Simulation summary

| crystal | space group | theory | remark | incompressibility [GPa] | lab value |
|---|---|---|---|---|---|
| Ba3CaZn4Ge4 | C2/m | DFT-PBEsol | - | 48 | - |
| SrCaAuP | F-43m, no. 216 | N12 | - | 52 | - |
| Ga₂Al₂Bi₃Sb | C2, no. 5 | PET-MAD-S 1.6 (machine-learned potential) | - | 45 | - |
| ScAl4Sb5 | I-4 | DFT-PBEsol | - | 51 | - |
| Ga2Al2AsSb3 | P3m1 | DFT-PBEsol | - | 55 | - |
| TaNbMo10 | C2/m | PET-MAD-S 1.6 (machine-learned potential) | - | 176 | - |
| ZrCuAl | P-6m2, no. 187 | SevenNet-0 (machine-learned potential) | doubtful | 115 | - |
| NbOsP | F-43m, no. 216 | PET-OMat-S (machine-learned potential) | - | 207 | - |
| Ag₃PtCu₂Al₂ | Fmmm, no. 69 | PET-MAD-S 1.6 (machine-learned potential) | - | 125 | - |
| YPtAg | Cmcm, no. 63 | PET-OMat-S (machine-learned potential) | - | 99 | - |
| Sn2TaSe4Te2 | C2/m | r2SCAN+D3(BJ) | - | 29 | - |
| Y₃Ru₂Zn | P4/mmm, no. 123 | DFT-PBEsol | - | 95 | - |
| Sn₃Pb₅O₁₂ | P1, no. 1 | DFT-PBEsol | - | 88 | - |
| SrCa₂I₆ | P-6, no. 174 | DFT-PBEsol | - | 30 | - |
| LiNbO3-type MgTiO3 | R3c | DFT-PBEsol | - | 171 | MgTiO3 (R-3): bulk modulus = 161 GPa (single crystal, high-pressure single-crystal X-ray diffraction) |
| Al₂B₄N₃P₃ | C222, no. 21 | DFT (r2SCAN) | - | 188 | - |
| LaPdO₄ | P-1, no. 2 | hybrid DFT (HSE06) | - | 89 | - |
| NaHTe | P2₁/m, no. 11 | PET-OMat-S (machine-learned potential) | - | 13 | - |
| TiRu₂In | Fm-3m, no. 225 | DFT (LDA) | - | 230 | - |
| Ga2AlAs3 | C222 | PET-MAD-S 1.6+D3(BJ) (machine-learned potential) | - | 69 | - |
| Pd₃Al | I4/mmm, no. 139 | PET-OMAD-S (machine-learned potential) | - | 177 | - |
| LiRuAs2O6 | R3 | DFT-PBEsol | not the ground state | 35 | - |
| CdGaSbTe | R3m, no. 160 | DFT (LDA) | - | 50 | - |
| Y₃LuB₄ | Cm, no. 8 | DFT-PBEsol | - | 72 | - |